Simulation summary

Task: estimate the r2SCAN meta-GGA result for Ag₂MgSiTe₄ (I4̄2m).
Answer: crystallographic density Dx 5.17 g/cm³, energy above the lowest-energy combination of other phases 17 meV atom⁻¹ and crystal binding energy relative to isolated atoms 2.98 eV per atom

Task: estimate the r2SCAN meta-GGA result for the (10-14) surface of HfNbC2 (R-3m).
Answer: r²SCAN adsorption energy of H -0.04 eV, r²SCAN adsorption energy of N 0.10 eV and difference in adsorption energies (H minus N) at the r²SCAN level -0.14 eV

Task: estimate the HSEsol result for RbAg₇Mg₁₆Al₈Te₃₂ (I4̄2m).
Answer: formation energy from the elements -0.74 eV per atom

Q: What does HSE06 hybrid DFT give for Li₈CuTa₇O₂₄ (P1)?
A: The theoretical band gap Eg is 1.59 eV.

Task: estimate the r2SCAN meta-GGA result for WTe₃O₁₂ (P1̄).
Answer: crystallographic density Dx 6.68 g/cm³, energy above the lowest-energy combination of other phases 12 meV atom⁻¹ and crystal binding energy relative to isolated atoms 4.32 eV per atom

Q: What does r2SCAN meta-GGA give for the (011) facet of BaIn₂ (Imma) (remark: on (011), next to Ba and In)?
A: The r2SCAN E_act for N₂_ads dissociation is 3.08 eV, the r2SCAN N₂(g) dissociative chemisorption barrier is 2.88 eV, the EFS(N₂ dissociation, adjacent fragments, r²SCAN) is 1.87 eV and the ETS(N₂ dissociation, r²SCAN) is 2.881 eV.

Task: estimate the r2SCAN meta-GGA result for the (100) surface of LaSc2Si4 (Immm).
Answer: γ_surf 1.06 J/m²

Q: What does HSE06 hybrid DFT give for Y₂W₂O₉ (P2₁/c)?
A: The theoretical smallest direct band-gap energy Eg,dir is 4.69 eV and the bandgap calculated with spin–orbit coupling (SOC) is 4.67 eV.

Q: What does r2SCAN+rVV10 give for Zr₂Sb₂H (P4̄m2)?
A: The G-modulus is 60 GPa and the modulus of elasticity is 145 GPa.

Task: estimate the r2SCAN+rVV10 result for NaPb₂IO₆ (P2₁/c).
Answer: formation energy from the elements -1.16 eV per atom

Task: estimate the RPBE result for ErPd₂Ge (Pnma) (remark: −1.38 eV on another face).
Answer: RPBE ΔE_ads(*O) -0.59 eV

Task: estimate the B3LYP result for Cu₈Al₇NbO₁₆ (R3̄m).
Answer: theoretical band gap Eg 1.67 eV

Q: What does r2SCAN meta-GGA give for rock-salt ZnO (Fm-3m)?
A: The cell volume per atom is 9.7 Å³ per atom.
In the lab, ZnO (P63mc) shows a volume of 11.90 Å³/atom (293 K, diffraction).

Task: estimate the r2SCAN meta-GGA result for Ir7WN16 (P1).
Answer: cell volume per atom 9.3 Å³ per atom

Q: What does r2SCAN meta-GGA give for the (100) facet of YCrO₃ (Pnma) (remark: on (100), next to Cr, O and Y)?
A: The EFS(H₂ dissociation, adjacent fragments, r²SCAN) is -0.97 eV.

Task: estimate the r2SCAN meta-GGA result for Rh₃Ga (I4/mmm).
Answer: cell volume per atom 13.7 Å³ per atom

Task: estimate the r2SCAN meta-GGA result for MnIr7N16 (P1).
Answer: formation energy from the elements 0.25 eV per atom

Task: estimate the r2SCAN+rVV10 result for MgTa2O6 (P42/mnm).
Answer: crystallographic density Dx 7.87 g/cm³, energy above the lowest-energy combination of other phases 7 meV atom⁻¹ and crystal binding energy relative to isolated atoms 7.13 eV per atom

Task: estimate the r2SCAN meta-GGA result for the (0001) facet of 2H-NaTaS₂.
Answer: γ_surf 0.75 J/m²

Task: estimate the r2SCAN meta-GGA result for Th3GeO8 (I-42m).
Answer: cell volume per atom 14.2 Å³ per atom

Q: What does r2SCAN meta-GGA give for Mn₂Fe₃Al₄ (C2/m) (remark: the magnetic order is undecided)?
A: The maximum magnetic moment on an individual atom is 3.35 Bohr magnetons, the magnetic polarization J is 0.92 T, the absolute value of the spin polarization at EF is 0.00 % and the magnetic energy difference ΔE = E_other − EFM (lowest-energy other order) is -40 meV per magnetic atom.

Q: What does r2SCAN, with faces that a learned potential relaxed and DFT didn't give for Ba₄Y₂Cu₆NiO₁₅ (Amm2)?
A: The energy of formation of a 5 nm nanocrystal based on surface slabs optimised with an ML potential instead of DFT is -1.874 eV per atom.

Q: What does r2SCAN meta-GGA give for the (331) surface of Ti6Ni7Ga16 (Fm-3m) (no spin)?
A: The γ_surf is 1.53 J/m².

Task: estimate the r2SCAN meta-GGA result for Ba2AlSi (Amm2).
Answer: G-modulus 19 GPa and modulus of elasticity 46 GPa